We ran HSE06 hybrid DFT on Sn2GeSi (I-42d) and found that its calculated least direct gap is 0.59 eV.

When Pr2WN4 (Fd-3m) is calculated with r2SCAN meta-GGA, the formation energy is -0.99 eV per atom.

We ran DFT (PBE) on Cs4Ni3Cr3S8 (Cmm2) and found that its largest atomic moment is 2.89 μB, its magnetisation is 0.00 T and its lead of parallel spins over the best other order is -185.3 meV per magnetic atom.

We ran r2SCAN meta-GGA on GdPd2PtB (P4mm) and found that its density is 12.02 g/cm³, its cohesive energy is 5.63 eV/atom and its states at Fermi level is 0.16 per eV per atom.

When Nb5Ir13Pd2 (I4/mmm) is calculated with r2SCAN meta-GGA, the magnetic moment is 0.00 μB per atom.

We ran r2SCAN meta-GGA on La3Mg4Cd4 (R-3m) and found that its volume is 26.5 Å³ per atom.

We ran r2SCAN meta-GGA on CaZn5 (P6/mmm) and found that its volume is 17.0 Å³ per atom.

When Th7Sb4Te8 (Pm) is calculated with r2SCAN+rVV10, the formation energy is -1.26 eV per atom.

When FrAs4O6Cl (P6/mmm) is calculated with r2SCAN+rVV10, the formation energy is -1.48 eV per atom.

When Cs2S2O3·H2O (C2/m) is calculated with r2SCAN+rVV10, the density is 3.72 g/cm³, the energy above competing phases is 25 meV/atom and the cohesive energy is 3.92 eV/atom.

When Y2NiGe2 (Immm) is calculated with DFT (PBEsol), the magnetic moment is 0.00 μB per atom.

We ran r2SCAN+rVV10 on CsMn2P2 (I4/mmm) and found that its density is 4.28 g/cm³, its cohesive energy is 3.64 eV/atom and its states at Fermi level is 0.71 per eV per atom.

When (H3O)LiSO4 (R3) is calculated with r2SCAN+rVV10, the formation energy is -1.48 eV per atom.

We ran r2SCAN+rVV10 on Nb4Ru2C (P4/mmm) and found that its volume is 15.0 Å³ per atom.

When NaCo3CrS5 (Cm) is calculated with r2SCAN meta-GGA, the volume is 17.9 Å³ per atom.

We ran r2SCAN meta-GGA on Fe5CoPd2 (R-3m) and found that its formation energy is -0.01 eV per atom.

We ran PET-MAD on LaTa3WO12 (Pm) (temperature: 1200) and found that its mean linear thermal expansion from 300 K to 1200 K in dynamics under a universal potential is 4.8 10⁻⁶/K.

When rock-salt CoO (Fm-3m) is calculated with r2SCAN linear response, Monte Carlo, the Néel temperature by linear response is 420 K. In experiments on it, the Néel temperature is 292 K (MgO type).

We ran r2SCAN meta-GGA on CsCu3OTe (P3m1) and found that its volume is 27.0 Å³ per atom.

We ran r2SCAN+rVV10 on SrCl2 (P6_3mc) and found that its volume is 28.4 Å³ per atom. Experiment gives SrCl2 (Fm-3m) a volume of 28.30 Å³/atom (diffraction).

We ran r2SCAN meta-GGA on LuRe2CP (Cmcm) and found that its density is 13.29 g/cm³, its energy above competing phases is 244 meV/atom, its cohesive energy is 6.61 eV/atom and its states at Fermi level is 0.53 per eV per atom.

We ran r2SCAN+rVV10 on LiTlTe (P4/nmm) and found that its density is 6.66 g/cm³ and its cohesive energy is 2.89 eV/atom.

We ran r2SCAN+U fit to orders on TiVF6 (P312) and found that its magnon bandwidth by the fit to orders is 26 meV, its Curie-Weiss temperature by the fit to orders is 113 K and its spin-wave stiffness by the fit to orders is 112 meV Å².

We ran r2SCAN+rVV10 on BaMn2As2 (P-3m1) and found that its formation energy is -0.91 eV per atom.